Simulation summary

- Zn₂SiO₄ (I-42m): PBEsol calculated direct band gap 3.126 eV; vs experiment: Zn2SiO4 (willemite, R-3): band gap = 5.4 eV
- ordered AlAs₀.₆Sb₀.₄ (R3m): HSE06 calculated E_g 1.4 eV
- CaYS₂ (P4/mmm): LAK formation energy from the elements -2.3 eV atom⁻¹
- wurtzite InAs (P6₃mc), -1.6% uniaxial deformation along [0001]: LAK calculated direct band gap 0.363 eV; vs experiment: InAs (wurtzite, P63mc): band gap = 0.48 eV (nanostructure, 10 K, polarized photocurrent spectroscopy)
- Sc₄In₂O (I4/mmm): HSE06 electronic density of states near the Fermi level (within about 0.2 eV) 0.204 states/eV per atom
- ordered Cs₀.₅K₀.₅HS (Pm): HSE06 calculated E_g 4.1 eV
- CuPt₄ (I4/m), under biaxial strain of +1.6% in the (001) plane, other dimensions fixed: PET-MAD-S 1.6 (machine-learned potential) energy relative to the unstrained structure 10.58 meV atom⁻¹, average in-plane stress (tensile positive) 6.902 GPa
- ZnHfO₃ (R-3): AK13 ε_∞ (isotropic average) 4.074, orientationally averaged refractive index in the long-wavelength limit 2.018, refractive index difference n_e − n_o -0.125
- Pb₅C₂Ge₃ (Cm): r²SCAN+rVV10 mean atomic volume 26 Å^3/atom
- ordered Hg₀.₂₅Zn₀.₇₅S (P-4m2): PBEsol calculated E_g 1.1 eV
- CaLaZr₂O₆ (R32): MS-PBEl electronic density of states near the Fermi level (within about 0.2 eV) 0.431 states/eV per atom
- ordered In₀.₂₅Ga₀.₅Al₀.₂₅P (P-4m2), (001) biaxial strain, ε = +1%: GFN1-xTB (tight binding) mean atomic volume 23 Å^3/atom
- Sc₃Hf₂AlRh₆ (Immm): LDA calculated E_g 0.0 eV
- Pt3S4Se2 (P3m1): r²SCAN+rVV10 mean atomic volume 19 Å^3/atom
- ordered In₀.₆Ga₀.₂Al₀.₂P (R3m): PET-MAD-S 1.6 (machine-learned potential) (remark: without LO-TO splitting) ω_max(Γ) 445 cm-1
- CaLiAs (I4/mmm): OFR2 mean atomic volume 21 Å^3/atom